{"formula": "PtNi5", "sg": "P-6m2", "case": "under biaxial strain of +1.5% in the (0001) plane", "xc": "DFT-LDA", "computed energy gap [eV]": 0.00}
{"formula": "CrCdGaF6", "sg": "P312", "xc": "DFT-LDA", "remark": "doubtful: it relaxed to a cell whose proportions differ from the given one's by over 8%", "computed energy gap [eV]": 1.47}
{"formula": "SrGe2Te3", "sg": "P-3m1", "xc": "DFT-LDA", "computed energy gap [eV]": 1.03}
{"formula": "Zr2AlC", "sg": "P6_3/mmc", "case": "at the lattice parameters of Nb2AlC", "xc": "r2SCAN meta-GGA", "computed energy gap [eV]": 0.00}
{"formula": "Cu2In", "sg": "Cmcm", "xc": "DFT-LDA", "computed energy gap [eV]": 0.00}
{"formula": "ordered Cd0.5Mg0.5S0.5Se0.5", "sg": "P-4m2", "xc": "GW (G0W0@r²SCAN)", "computed energy gap [eV]": 3.12}
{"formula": "MgInNO", "sg": "Pmc21", "xc": "DFT (PBEsol)", "computed energy gap [eV]": 0.49}
{"formula": "MgTe", "sg": "Fm-3m", "xc": "HSE06 hybrid DFT", "computed energy gap [eV]": 1.04, "experiment": "MgTe (zincblende, F-43m): band gap 3.4 eV (direct, low temperature)"}
{"formula": "ordered In0.25Ga0.75P0.5As0.5", "sg": "P3m1", "xc": "WC", "computed energy gap [eV]": 0.42}
{"formula": "ordered In0.25Ga0.5Al0.25P0.5As0.5", "sg": "Cm", "xc": "HSE06 hybrid DFT", "computed energy gap [eV]": 1.70}
{"formula": "Y2RhSi2", "sg": "P4/mbm", "xc": "PBEsol+DMFT", "computed energy gap [eV]": 0.00}
{"formula": "Sn2As2Te5", "sg": "Cm", "case": "at the lattice parameters of Sn2Sb2Te5", "xc": "DFT-LDA", "computed energy gap [eV]": 0.00}
{"formula": "Sc2O3", "sg": "C2/m", "xc": "DFT-LDA", "computed energy gap [eV]": 3.73, "experiment": "Sc2O3 (cubic, Ia-3): band gap 6.0 eV"}
{"formula": "As5P3", "sg": "P3m1", "case": "uniaxial [11-20] strain of +1%", "xc": "r²SCAN+rVV10", "computed energy gap [eV]": 0.00}
{"formula": "Li3NbO4", "sg": "I4/mmm", "case": "at p = 6 GPa", "xc": "evGW0@PBEsol", "computed energy gap [eV]": 3.16}
{"formula": "Ge2P2Te5", "sg": "P-3m1", "case": "at the lattice parameters of Ge2As2Te5", "xc": "r²SCAN+rVV10", "computed energy gap [eV]": 0.23}
{"formula": "W2AlC", "sg": "P6_3/mmc", "case": "under biaxial strain of -0.75% in the (10-10) plane", "xc": "HSE12s", "computed energy gap [eV]": 0.00}
{"formula": "LiNbO3-type MgTiO3", "sg": "R3c", "case": "+2% axial strain along [11-20] at fixed cross-section", "xc": "DD-r²SCANH", "computed energy gap [eV]": 5.80, "experiment": "unstrained MgTiO3 (geikielite, R-3): band gap 3.7 eV"}
{"formula": "Cr3MnGa2", "sg": "P4mm", "xc": "HSE06 hybrid DFT", "computed energy gap [eV]": 0.00}
{"formula": "KAgZn3S4", "sg": "Cm", "xc": "r²SCAN+rVV10", "computed energy gap [eV]": 1.63}
{"formula": "Ga4AlAs3Sb2", "sg": "R3m", "case": "-1.2% biaxial strain in the (10-10) plane", "xc": "HISS", "computed energy gap [eV]": 0.78}
{"formula": "ordered YSc0.5Ga0.5N2", "sg": "Pmmm", "xc": "HSE06 hybrid DFT", "computed energy gap [eV]": 1.53}
{"formula": "Ti3SnN2", "sg": "P6_3/mmc", "xc": "DFT (PBEsol)", "computed energy gap [eV]": 0.00}
{"formula": "YScO3", "sg": "P6_3/mmc", "xc": "r2SCAN meta-GGA", "computed energy gap [eV]": 3.73, "experiment": "YScO3 (phase not stated): band gap 5.8 eV (film, co-sputtered on Ge)"}
{"formula": "MgB2SeS3", "sg": "Cm", "xc": "HSE06 hybrid DFT", "computed energy gap [eV]": 2.81}
{"formula": "ordered Cd0.5Hg0.25Zn0.25Te", "sg": "Pm", "xc": "M08-HX", "computed energy gap [eV]": 3.55}
{"formula": "InTe", "sg": "Fm-3m", "case": "+2.4% biaxial strain in the (111) plane", "xc": "TM", "computed energy gap [eV]": 0.00, "experiment": "unstrained InTe (tetragonal TlSe-type, I4/mcm): band gap 0.4 eV (77 K, scanning tunnelling spectroscopy)"}
{"formula": "SbNS2F6", "sg": "C2/m", "case": "at p = 2 GPa", "xc": "DD-PBE0", "computed energy gap [eV]": 4.79}
{"formula": "C4O6", "sg": "P2_1/c", "case": "at p = 8 GPa", "xc": "HISS", "computed energy gap [eV]": 5.70}
{"formula": "Cu2CdGeS2Se2", "sg": "Fmm2", "case": "-1.2% biaxial strain in the (001) plane", "xc": "HSE06 hybrid DFT", "computed energy gap [eV]": 1.29}
{"formula": "LaAuO3", "sg": "Ama2", "xc": "HSE06 hybrid DFT", "computed energy gap [eV]": 3.56}
{"formula": "LuNbSe4", "sg": "C2/c", "xc": "r²SCAN+SOC", "computed energy gap [eV]": 0.00}